{"compound": "KTlAl₂As₄S₁₀", "space_group": "P1", "method": "HSE06", "calculated band gap including spin-orbit coupling [eV]": 2.61}
{"compound": "HgCdGeS₄", "space_group": "I4̄", "method": "HSE06+D3", "volume per atom [Å³ per atom]": 24.0}
{"compound": "Li4Ag5CuCd4In10S24", "space_group": "P-4", "system": "neutral Cu vacancy", "method": "r2SCAN+rVV10", "net moment change per monovacancy (ΔM_vac) [μ_B]": 0.00}
{"compound": "MgSnN₂", "space_group": "P4̄m2", "method": "HSE06", "calculated energy gap [eV]": 2.02, "measured": "MgSnN2 (alloy, Fm-3m): band gap 2.3 eV"}
{"compound": "AlTi₄N₄", "space_group": "P6₃/mmc", "system": "neutral missing Al atom", "method": "r2SCAN", "net moment change per monovacancy (ΔM_vac) [μ_B]": 0.00}
{"compound": "GaAl₃N₄", "space_group": "I4̄2m", "method": "r2SCAN", "density [g/cc]": 4.03, "decomposition energy (negative if stable) [meV per atom]": 19, "E_coh [eV atom⁻¹]": 5.46}
{"compound": "Ga₂Al₂Ge₄TeSe₃", "space_group": "P2/m", "method": "r2SCAN+rVV10", "bulk modulus B0 [GPa]": 35}
{"compound": "Ir₃Pt₂Bi₂Sb₄", "space_group": "P3̄m1", "method": "r2SCAN+D4", "bulk modulus B0 [GPa]": 106}
{"compound": "CsKSi₂", "space_group": "I4₁/acd", "method": "r2SCAN+rVV10", "modulus of elasticity in shear [GPa]": 7, "Young's modulus (Y) [GPa]": 18}
{"compound": "Li₂ZnGaAlS₅", "space_group": "C222", "method": "r2SCAN+rVV10", "modulus of elasticity in shear [GPa]": 27, "Young's modulus (Y) [GPa]": 70}
{"compound": "CdZnBe₂Te₄", "space_group": "Pc", "method": "HSE06", "calculated direct gap Eg^dir [eV]": 2.76}
{"compound": "ZrCo7Ga16", "space_group": "I4/mmm", "method": "r2SCAN", "volume per atom [Å³ per atom]": 15.8}